Computed values

DFT-r2SCAN predicts that the (101̄4) rhombohedral LaNdAl₂O₆ surface in R32 (remark: 4f levels left out) has an ionization energy of 6.5 eV.
DFT-r2SCAN predicts that the (001) monoclinic MgPtO₃ surface in P2₁/c has an ionization energy of 5.6 eV.
r²SCAN+rVV10 gives the (010) surface of Ag2GeTe3 in Cc an ionization energy of 5.2 eV.
DFT-r2SCAN predicts that the (11-24) surface of KF in P63/mmc has an ionization energy of 6.1 eV. In experiments on KF (Fm-3m), the ionisation energy is 10.44 eV (photoelectric threshold).
DFT-r2SCAN predicts that the (111̄) monoclinic SrCa₆Pd₃O₁₂ surface in P2/c has an ionization energy of 3.9 eV.
r²SCAN+rVV10 gives the (001) monoclinic Rb₂HgZn₂GeTe₆ surface in C2/c an ionization energy of 4.1 eV.
DFT-r2SCAN gives the (011) surface of PrNdW2N6 in P21/m (remark: 4f levels left out) an ionization energy of 5.6 eV.
r²SCAN+rVV10 predicts that the (0001) rhombohedral ZrSe₂ surface in R3̄m has an ionization energy of 6.0 eV. In the lab, ZrSe2 (P-3m1) shows an ionisation energy of 6.12 eV (single crystal, (001) face, photoemission).
r²SCAN+rVV10 gives the (001) beta-V₂O₅ surface in P2₁/m an ionization energy of 9.1 eV.
r²SCAN+rVV10 gives the (010) face of γ-FeO(OH) in Cmc2₁ an ionization energy of 5.2 eV.
r²SCAN+rVV10 gives the (100) monoclinic LaBN₂ surface in P2₁ an ionization energy of 5.0 eV.
DFT-r2SCAN predicts that the (100) orthorhombic ZnBeS₂ surface in Pmn2₁ has an ionization energy of 6.5 eV.
DFT-r2SCAN predicts that the (011) triclinic Lu₂Sc₂Te₃Se₂S₂ surface in P1̄ has an ionization energy of 5.6 eV.
r²SCAN+rVV10 predicts that the (130) orthorhombic Sr₂CdBi₂ surface in Cmc2₁ has an ionization energy of 3.3 eV.
DFT-r2SCAN predicts that the (010) orthorhombic Cs₂LiTaO₄ surface in Cmc2₁ has an ionization energy of 4.3 eV.
DFT-r2SCAN gives the (101) tetragonal AgScS₂ surface in I4₁/amd an ionization energy of 4.9 eV.